Simulation summary

InGa₄AsSb₄ [R3m, no. 160] ((0001) in-plane biaxial strain of -1%) was studied in DFT (PBEsol), where its cell volume per atom equals 28.2 A^3/atom. Within GFN1-xTB (tight binding), GeSi3 [P3m1] (-1.2% biaxial strain in the (0001) plane) is found to have a cell volume per atom of 22.1 A^3/atom. TaTiPd₂Si₄ [Pm, no. 6] (under an applied pressure of 10 GPa) was studied in DFT (PBE), where its cell volume per atom equals 14.3 A^3/atom. beta-LiAl (under an applied pressure of 7.5 GPa) was studied in DFT (r2SCAN), where its cell volume per atom equals 14.1 A^3/atom. Within PET-OMat-S (machine-learned potential), PdNi₃Si₄ [Pm, no. 6] ((001) in-plane biaxial strain of +3%) is found to have a cell volume per atom of 13.2 A^3/atom. Cs₂CdPbCl₆ [Fm3̄m, no. 225] was studied in PET-MAD-S 1.6 (machine-learned potential), where its cell volume per atom equals 32.6 A^3/atom. Pb₃MgSe₄ [R3̄m, no. 166] was studied in GFN1-xTB (tight binding), where its cell volume per atom equals 24.5 A^3/atom. Experiment gives AuSn (P63/mmc) a volume of 22.35 Å³/atom (diffraction). Within PBE+D3, delta-AuSn [P6₃/mmc, no. 194] is found to have a cell volume per atom of 22.9 A^3/atom. Rb₆FeNiO₅ [Cm, no. 8] was studied in PBE+U, where its cell volume per atom equals 23.2 A^3/atom. Within DFT (PBE), PdRuSi₂ [P2₁/m, no. 11] ((001) in-plane biaxial strain of +1%) is found to have a cell volume per atom of 14.4 A^3/atom. Within AM05, Sn₃HfF₁₀ [Pmmm, no. 47] is found to have a cell volume per atom of 13.3 A^3/atom. In experiments on AgAuF4 (I4/mcm), the volume is 15.12 Å³/atom (diffraction). AgAuF₄ [I4/mcm, no. 140] was studied in DFT (r2SCAN), where its cell volume per atom equals 14.6 A^3/atom.